{"formula": "CaRuO3", "sg": "P6322", "xc": "DFT-HSE06", "incompressibility [GPa]": 120}
{"formula": "Cs2Se2O5", "sg": "P1", "case": "Sb substituting for Se (6-fold site), 1 in 6", "xc": "r2SCAN50", "remark": "doubtful", "computed maximum gap around the Fermi energy [eV]": 5.190}
{"formula": "Ni2PtCo", "sg": "No. 119", "case": "(100) facet, thickness t = 3.6 Å", "xc": "PBEsol+SOC", "work function [eV]": 5.15}
{"formula": "Mg14MnBi", "sg": "P-6m2", "case": "Ca substituting for Mg (next to 2 Bi and 10 Mg), 1 in 42", "xc": "DFT-r2SCAN", "a [Å]": 6.397, "length of lattice vector c [Å]": 10.29, "⟨d⟩ from the doped site to its 12 NNs [Å]": 3.285, "atomic volume change ΔΩ/Ω0 [%]": 1.317}
{"formula": "Zn3NiPt", "sg": "No. 15", "xc": "DFT (LDA)", "remark": "doubtful: it includes the strain energy of another functional's geometry", "formation energy [eV per atom]": -0.35}
{"formula": "Ca2AsH", "sg": "No. 63", "case": "V_Ca^0 (8-fold site), simulation box of 32 atoms", "xc": "DFT-PBEsol", "computed maximum gap around the Fermi energy [eV]": 1.192, "computed energy gap between occupied and unoccupied states [eV]": 0.000}
{"formula": "MgHg2S3", "sg": "Cmc21", "case": "Br substituting for S (next to 3 Hg and 1 Mg), 1 in 18", "xc": "DFT-HSE06", "computed maximum gap around the Fermi energy [eV]": 1.603, "computed energy gap between occupied and unoccupied states [eV]": 0.000}
{"formula": "Pd3RuSc4", "sg": "No. 123", "case": "Ni_Ru, on 1 of 4 sublattice sites", "xc": "vdW-DF2", "remark": "doubtful: it includes the strain energy of another functional's geometry", "substitution energy [eV]": 0.52}
{"formula": "GeO2", "sg": "No. 87", "case": "vanadium substitutional on Ge, V doping level: 25%", "xc": "DFT-r2SCAN", "a [Å]": 9.861, "length of lattice vector c [Å]": 2.856, "⟨d⟩ from the doped site to its 6 NNs [Å]": 1.931, "atomic volume change ΔΩ/Ω0 [%]": 1.927}
{"formula": "CuAu2", "sg": "No. 62", "case": "(010) facet, thickness t = 8.0 Å", "xc": "DFT-PBEsol", "work function [eV]": 4.96}
{"formula": "Co7Nb5Ta", "sg": "No. 160", "xc": "DFT-r2SCAN", "remark": "doubtful: the cells may be in different spin or electronic states, so their differences needn't come from the stated change", "a [Å]": 4.833, "length of lattice vector c [Å]": 25.95}
{"formula": "alpha-MoO3", "sg": "No. 62", "experiment": "band gap = 3.2 eV (orthorhombic alpha-MoO3)", "xc": "optB86b-vdW", "computed maximum gap around the Fermi energy [eV]": 2.012, "computed energy gap between occupied and unoccupied states [eV]": 2.012}
{"formula": "AlScO3 perovskite", "case": "Hf_Al, on 1 of 8 sublattice sites", "xc": "optB88-vdW", "remark": "doubtful: it includes the strain energy of another functional's geometry", "substitution energy [eV]": 1.71}
{"formula": "VNb2TaN4", "sg": "No. 187", "case": "Ti_V, on 1 of 4 sublattice sites", "xc": "HISS+SOC", "DOS within ~0.4 eV of EF [states/eV per atom]": 0.190}
{"formula": "1T-HfTe2", "sg": "P-3m1", "case": "sheet, 3 layers", "xc": "rev-vdW-DF2", "cleaving energy [J/m²]": 0.37}
{"formula": "wurtz-stannite SnCdAg2S4", "case": "Pb_Ag, on 1 of 8 sublattice sites", "xc": "DFT-r2SCAN", "substitution energy [eV]": 0.65}
{"formula": "D03 GaFe3", "sg": "No. 225", "case": "Ge_Fe (next to 8 Fe), Ge doping level: 8.33%", "xc": "PBEsol+DMFT", "largest long-lived d-shell local moment in the paramagnetic state [Bohr magnetons]": 2.292, "max. d-shell μ_inst [Bohr magnetons]": 2.589}
{"formula": "HfTi2SiO8", "sg": "Cmmm", "xc": "PBEsol0", "absorption edge at α = 10 μm⁻¹ [eV]": 5.092, "optical reflectance for 589 nm light [%]": 13.62, "refractive index n (λ = 589 nm)": 2.170, "imaginary refractive index (589 nm)": 0.000, "refractive index n (λ = 193 nm)": 2.232, "imaginary refractive index (193 nm)": 1.371}
{"formula": "BiLuO2", "sg": "No. 166", "case": "(11-20) facet, thickness t = 5.1 Å", "xc": "DFT-PBEsol", "work function [eV]": 3.09}
{"formula": "NaSr3RuO6", "sg": "R-3c", "xc": "r2SCAN+D3(BJ)", "remark": "not the ground state", "maximum site-projected spin moment [Bohr magnetons]": 1.773}
{"formula": "FeAl6Si2", "sg": "P-62m", "xc": "r2SCAN+SOC", "DOS within ~0.4 eV of EF [states/eV per atom]": 0.347}
{"formula": "BSe", "case": "V_Se^0 in a sheet, simulation box of 36 atoms", "xc": "DFT-PBEsol", "ionization energy [eV]": 4.60}
{"formula": "ordered Ga0.5Al0.5P", "sg": "No. 10", "case": "V_P^0 (next to 2 Al, 1 Ga and 1 P), 48-atom supercell, referenced to the pure elements", "xc": "DFT-PBEsol", "defect formation enthalpy ΔHf [eV]": 2.30}
{"formula": "Mg2Si", "sg": "Fm-3m", "case": "Pd substituting for Mg, 1 in 32", "xc": "DFT-r2SCAN", "substitution energy [eV]": 0.60}